Crystal	Symmetry	System	Theory	Result	lab value
TiTaNbN₃	P3m1, trigonal	-	GGA-PBE	density of states N(E) averaged over approximately E_F ± 0.2 eV 0.436 states/eV per atom	-
Ti4CN3	Pm-3m	+1% uniaxial strain along [110]	PET-OMat-S (machine-learned potential)	cell volume per atom 9.8 A^3/atom	-
WZ InP	-	-	GFN1-xTB (tight binding)	stiffness matrix element C44 20.34 GPa; Hill-averaged Poisson ratio 0.333; empirically estimated Vickers hardness 3.828 GPa; isotropic aggregate V_P 4.731 km s⁻¹; S-wave velocity of the polycrystalline material 2.365 km s⁻¹; Debye characteristic temperature from elastic data 264.2 K	InP (F-43m): Poisson's ratio 0.292 (isotropic average of measured elastic constants), microindentation hardness 4.3 GPa (300 K), longitudinal speed of sound 5.13 km/s; InP (cubic, F-43m): Debye temperature 420 K (300 K); InP (zincblende, F-43m): transverse speed of sound 3.1 km/s (300 K)
MgSnN₂	I4̄2d, tetragonal	-	PW91	cell volume per atom 14.2 A^3/atom	-
YSc₂N₃	I4/mmm, tetragonal	(001) biaxial strain, ε = +0.8%	LAK	cell volume per atom 13.1 A^3/atom	-
Cs₄SnS₄	P4̄3m, cubic	-	LDA	lowest Γ-point phonon frequency excluding acoustic modes (imaginary reported as negative) 35.26 1/cm	-
InCuO	Cmme	-	GGA-PBE	cell volume per atom 18.6 A^3/atom	-
ordered Ge₀.₂₅Si₀.₇₅	C2/m, monoclinic	under uniaxial strain of +1.5% in the [100] direction	HSE06@PBE	calculated band gap 1.00 eV	-
hexagonal Gd2O3	P-3m1	-0.5% biaxial strain in the (0001) plane	GGA-PBEsol	cell volume per atom 13.8 A^3/atom	unstrained Gd2O3 (Ia-3): volume 15.80 Å³/atom (293 K, diffraction)
colquiriite LiCaAlF₆	-	(0001) biaxial strain, ε = -1%	GGA-PBE	cell volume per atom 12.0 A^3/atom	unstrained LiCaAlF6 (P-31c): volume 11.57 Å³/atom (diffraction)
Ge2Sb2Te5	Cm	+3% uniaxial strain along [001]	r²SCAN	cell volume per atom 32.4 A^3/atom	-
ordered Sn₀.₂₅Ge₀.₇₅Te	Cmmm, orthorhombic	-	GGA-PBE	length of lattice vector a 8.633 Å; b-axis lattice constant 12.20 Å; length of lattice vector c 4.305 Å; theoretical density 6.205 g cm⁻³; mean NN distance 3.013 Å	-
PtNiSi2	Pmn21	-0.5% uniaxial strain along [010]	GGA-PBEsol	cell volume per atom 13.4 A^3/atom	-
Ag3SnP7	P21/m	+1% biaxial strain in the (001) plane	r²SCAN	electron effective mass 0.38 mₑ	-
EuIr3Ge7	R-3c	-	PBE+U	formation energy -0.41 eV per atom	-
WMo₂	P3̄m1, trigonal	-	PET-OMat-S (machine-learned potential)	lowest Γ-point phonon frequency excluding acoustic modes (imaginary reported as negative) 174.7 1/cm	-